First-principles data

| crystal | space group | case | theory | remark | result | lab value |
|---|---|---|---|---|---|---|
| Hf2GeSn | P3m1 | on the lattice of Pb2GeSn | PBE | - | mean NN distance 2.856 Å; average distance from the Hf site to its first coordination shell 3.084 Å | - |
| Pd | - | - | MEAM (force field) | - | Hill-averaged shear modulus G_H 49.75 GPa; VRH-averaged elastic modulus E 137.6 GPa; total energy relative to the hexagonal close-packed (A3) phase -19.97 meV per atom | shear modulus = 48.1 GPa (293 K), Young's modulus = 121 GPa (isotropic mean value) |
| C6Si5Ta | P3m1, No. 156 | - | PET-OMAD-S (machine-learned potential) | - | lowest Γ-point phonon frequency excluding acoustic modes (imaginary reported as negative) 57.05 cm^-1 | - |
| GaB5N4As2 | Amm2 | - | LDA | - | formation energy -0.20 eV atom⁻¹ | - |
| LaPd2As2 | I4/mmm | +1% biaxial strain in the (001) plane | LDA | - | lattice parameter a 4.289 Å; lattice parameter c 10.16 Å; ρ_calc 8.911 g/cm³; mean NN distance 2.652 Å; minimum first-shell distance around La 3.277 Å; d_max from La to its first coordination shell 3.325 Å | - |
| NbO6RuSr2 | P4/mmm, No. 123 | - | LDA | - | net spin moment 0.06 Bohr magnetons per atom | - |
| quartz-type GaO4P | - | - | PBEsol | doubtful: it includes the strain energy of another functional's geometry | formation energy -2.04 eV atom⁻¹ | formation enthalpy = -1413 kJ/mol, or -2.441 eV/atom (trigonal) |
| MgO2Zn | Pmn21, No. 31 | - | HSE06 | - | calculated VBM–CBM gap 3.46 eV | Mg0.5Zn0.5O (alloy): band gap = 4.5 eV (film, metastable solid solution) |
| Al2TaTi | P3m1, No. 156 | +1.2% (0001) biaxial strain | EAM (force field) | doubtful: it relaxed to a cell whose proportions differ from the given one's by over 8% | E(ε) − E(0) 2.614 meV per atom; avg. in-plane stress (+ = tension) 1.881 GPa | - |
| MgIn2HfO6 | P-3m1 | - | r2SCAN | - | lowest Γ-point phonon frequency excluding acoustic modes (imaginary reported as negative) 66.16 cm^-1; one-third of the trace of the high-frequency dielectric tensor 4.350; polarization-averaged long-wavelength refractive index 2.086 | - |
| O4SiZr | I-4m2, No. 119 | -3.6% (001) biaxial strain, out-of-plane dimension fixed | SevenNet-l3i5 (machine-learned potential) | without LO-TO splitting | maximum zone-center phonon frequency (no LO-TO splitting) 849 cm^-1 | unstrained O4SiZr (zircon, tetragonal, I41/amd): highest zone-centre phonon = 1008 cm⁻¹ (Raman spectroscopy) |
| IrMoO5 | Amm2, No. 38 | +0.8% (001) biaxial strain | PBEsol | - | density of states N(E) averaged over approximately E_F ± 0.2 eV 0.279 states/eV per atom; avg. in-plane stress (+ = tension) 4.412 GPa | - |
| Zr5C2N3 | C2/m | - | SevenNet-0 (machine-learned potential) | - | formation energy -1.42 eV atom⁻¹ | - |
| Cd2O4SnZn | P4mm, No. 99 | - | MACE-MPA-0 (machine-learned potential) | doubtful: it relaxed to a cell whose proportions differ from the given one's by over 8% | atomic volume 14.2 Å3/atom | - |
| ZrSiC2 | P63mc | - | PBEsol | - | m_e* 0.45 m₀ | - |
| HgTe | P3221, No. 154 | - | PET-MAD-S 1.6 (machine-learned potential) | without LO-TO splitting | maximum zone-center phonon frequency (no LO-TO splitting) 181 cm^-1 | HgTe (zinc blende, F-43m): highest zone-centre phonon = 116 cm⁻¹ (film, 1.5 K, resonant Raman scattering) |